Within PBE, neutral v_Ti (site 1 of 2) in Ti4ZnSiC2 (P-6m2) (32-atom host supercell, chemical potentials taken from the elemental phases) is found to have a defect formation energy of 5.2 eV.

Within LDA, hcp Cu (P63/mmc) is found to have a D(E) averaged from about 0.2 eV below to about 0.2 eV above EF of 0.322 states/eV per atom and an average Fermi velocity of 9.725 10⁵ m/s.

Within PBE, the (001) surface of alpha-Bi2Pd (C2/m) (16.8 Å film) is found to have an electron work function of 4.1 eV.

Bi_S (site 4 of 5) in 15R-zinc sulfide (sublattice concentration 1/20) was studied in PBE, where its energy of substitution equals 3.5 eV.

Within PBEsol, CoNiAl2 (0 0 1) (P21) (film thickness 4.6 Å) is found to have a D(E) averaged from about 0.2 eV below to about 0.2 eV above EF of 0.898 states/eV per atom.

The (100) surface of Zn5S4Te (I-4m2) (5.9 Å film) was studied in r2SCAN, where its VBM depth below vacuum equals 5.2 eV.

Within HSE06@PBE, a two-dimensional (2D) nanosheet of W2MoS3Se3 (Cm) (number of layers: 1) (remark: doubtful) is found to have a CBM depth below vacuum of 3.5 eV.

Within SCAN, Ti4TeS3 (P-6m2) (remark: doubtful: it includes the strain energy of another functional's geometry) is found to have a heat of formation of -1.3 eV atom⁻¹.

TiNiGeSi (Pmn21) was studied in MACE-MPA-0 (machine-learned potential), where its G_Hill equals 49.09 GPa, its Young's modulus (Voigt–Reuss–Hill average) equals 132.9 GPa, its VRH Poisson's ratio equals 0.353, its longitudinal sound velocity vl (polycrystalline) equals 5.860 km s⁻¹, its aggregate shear-wave velocity VS equals 2.791 km s⁻¹ and its Debye temperature from elastic constants equals 391.0 K.

WMoSe2Te2 (Pm) was studied in LDA, where its D(E) averaged from about 0.4 eV below to about 0.4 eV above EF equals 0.316 states/eV per atom.

Within PBE, neutral v_C (site 1 of 4) in Zr2Ta5C7 (P-1) (28 atoms per supercell) is found to have a D(E) averaged from about 0.4 eV below to about 0.4 eV above EF of 0.294 states/eV per atom.

Neutral v_W in a sheet of tungsten disulfide (36-atom simulation cell, biaxially strained in-plane by +1.2%) was studied in HSEsol, where its CBM depth below vacuum equals 5.4 eV.

boron nitride (P-6m2) was studied in rVV10, where its atomic volume equals 9 Å³/atom. In the lab, BN (F-43m) shows a volume of 5.91 Å³/atom (diffraction).

Within r2SCAN, InAlP2 (1 0 0) (Pmn21) (film thickness 8.0 Å) is found to have a surface energy σ of 0.7 J m-2.

A neutral Bi vacancy in YPtBi (F-43m) (24-atom cell) was studied in LDA, where its average outward displacement of the defect's nearest neighbors equals 0.095 angstrom and its largest host-atom relaxation distance equals 0.095 angstrom.

Within r2SCAN, the (11-20) surface of θ-TaN (P-6m2) (4.4 Å film) is found to have a D(E) averaged from about 0.2 eV below to about 0.2 eV above EF of 1.010 states/eV per atom.